Computed values

With r2SCAN+U, we obtain for PdNiBa2O5 (Cmmm) a net spin moment of 0.0 μ_B/atom. Experimentally, CoPt3 (Pm-3m) has a saturation moment per atom of 0.7 μB. With r2SCAN, we obtain for CoPt3 (Pm-3m) a net spin moment of 0.8 μ_B/atom. Calculations on W2Te3 (P21/m) with r2SCAN+rVV10 yield a net spin moment of 0.0 μ_B/atom. Calculations on NiCuLu2O5 (Pmc21) with r2SCAN+U yield a net spin moment of 0.0 μ_B/atom. With PBEsol, we obtain for Ta3Fe3BiSb2 (P3m1) a net spin moment of 0.0 μ_B/atom. With r2SCAN+rVV10, we obtain for Mg5Te4S (P21/m) a net spin moment of 0.0 μ_B/atom. With r2SCAN, we obtain for ScLaSr2O5 (P-421m) a net spin moment of 0.0 μ_B/atom. Calculations on Ni6NdCa (R3m) with r2SCAN (remark: 4f moments left out; the magnetic order is undecided) yield a net spin moment of 0.2 μ_B/atom. Calculations on CuNiHfO4 (P-1) with r2SCAN+U (remark: the magnetic order is undecided) yield a net spin moment of 0.1 μ_B/atom. Calculations on Cr2SmSi2 (I4/mmm) with PBEsol (remark: 4f moments left out) yield a net spin moment of 0.0 μ_B/atom. With HSE06, we obtain for TaFe2Ca2N5 (C2) a net spin moment of 0.0 μ_B/atom. Calculations on BeP (F-43m) with r2SCAN yield a net spin moment of 0.0 μ_B/atom.